Computed values

Formula & Space group & System & Functional & Remark & Result & measured \\
\hline
Zn$_2$Ge$_2$Sb$_3$P & C2, #5 & - & GGA-PBEsol & doubtful: the gap is so narrow that the bands may be crossed or inverted & calculated E$_{gap}$ 0.12 eV & - \\
inverse Heusler AlCoMn$_2$ & - & - & GGA-PBEsol & doubtful & cell parameter a 5.646 Å; crystallographic density D$_x$ 7.227 g/cc; average distance from each atom to its closest neighbor 2.445 Å & a = 5.798 Å (polycrystal, powder X-ray diffraction) \\
Pd$_5$Pt$_3$ & I$\bar{4}$m2, #119 & - & HSE & doubtful: it includes the strain energy of another functional's geometry & ΔE$_f$ -0.04 eV/atom & - \\
CoI$_3$ & C2/m, #12 & +1.6% uniaxial strain along [010], other dimensions held & SCAN0 & - & calculated smallest direct gap 2.677 eV & - \\
RbFeSe2 & C2/c & - & GGA-PBEsol & - & maximum local spin moment 2.742 Bohr magnetons & ordered moment = 2.66 μB (powder, for Fe, neutron diffraction) \\
C$_{12}$H$_{10}$As$_2$Te$_2$ & P1, #1 & - & r2SCAN+D3(BJ)-ATM+SOC & - & electron effective mass 2.28 m_e & - \\
C15 Rh$_2$Eu & - & -2.4% biaxial strain in the (001) plane & MACE-MPA-0 (machine-learned potential) & - & atomic volume 18.3 A^3/atom & unstrained Rh2Eu (Fd-3m): volume = 17.73 Å³/atom (diffraction) \\
Zr6MoWN12 & Cm & +0.5% uniaxial strain along [010] & PET-MAD-S 1.6 (machine-learned potential) & - & atomic volume 12.4 A^3/atom & - \\
Cr2Ir & Cmcm & +3% biaxial strain in the (001) plane, other dimensions held & r²SCAN & - & mean biaxial stress (tension positive) 15.45 GPa & - \\
CaMg2P2 & I4/mmm & - & HSE & - & calculated E$_{gap}$ 1.02 eV & - \\
AlGa$_2$N$_2$P & Imm2, #44 & - & PET-MAD-S 1.6 (machine-learned potential) & - & elastic Debye temperature θ$_D$ 584.8 K & - \\
TaK$_2$Br$_6$ & Fm$\bar{3}$m, #225 & -0.75% biaxial strain in the (001) plane & DFT-LDA & - & DOS within ~0.2 eV of E$_F$ 0.915 states/eV per atom & - \\
V3AlN & Cmcm & on the lattice of V3GaN & GGA-PBEsol & - & calculated E$_{gap}$ 0.00 eV & - \\
GaAu$_3$Mg$_4$ & R$\bar{3}$m, #166 & - & SevenNet-l3i5 (machine-learned potential) & - & ΔE$_f$ -0.51 eV/atom & - \\
AlGaPAs & P3m1, #156 & -1.5% biaxial strain in the (0001) plane & BEEF-vdW & - & atomic volume 21.8 A^3/atom & - \\
TiZrS$_4$ & P2/m, #10 & +3% biaxial strain in the (100) plane & optB88-vdW & - & atomic volume 22.3 A^3/atom & - \\